{"compound": "TaK₇As₄", "space_group": "#31", "system": "neutral potassium vacancy (V_K) (16-fold site), calculated in a cell of 24 atoms", "experiment": "undoped TaK7As4 (Pmn21): band gap = 1.8 eV", "method": "PBEsol", "calculated largest spacing between adjacent energy levels near the Fermi level [eV]": 1.073, "calculated gap between the highest occupied and lowest unoccupied levels [eV]": 0.000}
{"compound": "Ge₁₃C", "space_group": "#119", "system": "gallium at the germanium position (Ga_Ge) (site 4 of 7), substituted fraction x = 1/26", "method": "r²SCAN", "substitution energy E_sub [eV]": 0.12}